Computed values

Task: estimate the DFT (r2SCAN) result for V3CoB2 (Pmm2).
Answer: net magnetization 0.4 μB per atom

Q: What does DFT (r2SCAN) give for La4Te3I (C2/m)?
A: The net magnetization is 0.0 μB per atom.

Q: What does DFT (r2SCAN) give for LaSiP3 (P1)?
A: The net magnetization is 0.0 μB per atom.

Task: estimate the DFT (r2SCAN) result for ZrI2Br (C2/m).
Answer: volumetric mass density 4.71 g/cm³, decomposition energy ΔE_d (compound minus competing phases) 53 meV/atom and cohesive energy (E_coh) 3.62 eV atom⁻¹

Q: What does DFT (r2SCAN) give for NaAsS2 (P21/c)?
A: The mean atomic volume is 24 Å³ per atom.
In the lab, NaAsS2 (P21/c) shows a volume of 23.13 Å³/atom (diffraction).

Task: estimate the DFT (r2SCAN) result for Tc3Rh (Pmmn).
Answer: formation energy per atom -0.2 eV atom⁻¹

Task: estimate the DFT (r2SCAN) result for Sc4OsCl4 (C2/c).
Answer: calculated bandgap energy 0.9 eV

Task: estimate the r2SCAN+U result for CuMnF4 (Pc).
Answer: volumetric mass density 4.65 g/cm³ and decomposition energy ΔE_d (compound minus competing phases) 2 meV/atom